Calculated properties

formula & symmetry & system & functional & remark & result & measured \\
\hline
MgO & - & sheet & GGA-PBEsol & - & ionization energy 5.0 eV & - \\
Ga4P3As & #38 & P = 1.5 GPa & GGA-PBE & - & mean electron mass 0.11 m_e & - \\
M'-LuTaO4 & #13 & ε_[010] = +2%, uniaxial & GGA-PBE & - & hole mass (harmonic mean over directions) 2.480 m_e & - \\
NiCrO4 & #62 & - & SevenNet-0 (machine-learned potential) & without LO-TO splitting & top optical phonon 908 cm-1 & NiCrO4 (Cmcm): highest zone-centre phonon = 925 cm⁻¹ (powder, infrared absorption) \\
NaAgClI & P4/mmm & - & GGA-PBE & - & volume 28 Å³/atom & - \\
In6P3As2Sb & #156 & (0001) in-plane biaxial strain of -1.5% & GGA-PBEsol & - & energy relative to the unstrained cell 4.712 meV/atom; mean in-plane stress, positive in tension -1.834 GPa & - \\
K2CdSiSe4 & #82 & uniaxial strain ∥ [110]: +1.5%, transverse dimensions constant & HSEsol & - & calculated band gap 2.7 eV & - \\
Zn2AsBr & P3m1 & - & PET-OMat-S (machine-learned potential) & without LO-TO splitting & top optical phonon 255 cm-1 & - \\
LiCdAuSn & #216 & - & r²SCAN & - & density 9.407 g/cm³; mean distance to the nearest neighbour 2.922 Å; lattice constant a 6.747 Å; mean distance from the Cd site to its 8 nearest neighbours 2.922 Å & - \\
In5Ga2Sb7 & #160 & - & GGA-PBE & - & lattice constant a 4.612 Å; lattice constant c 79.06 Å; density 5.356 g/cm³; mean distance to the nearest neighbour 2.795 Å & - \\
TiPtSi & #62 & (010) in-plane biaxial strain of -1% & GGA-PBEsol & - & energy relative to the unstrained cell 3.079 meV/atom; mean in-plane stress, positive in tension -3.434 GPa & - \\
Y3CuAg2Mg3 & Amm2 & - & GGA-PBEsol & - & calculated band gap 0.0 eV & - \\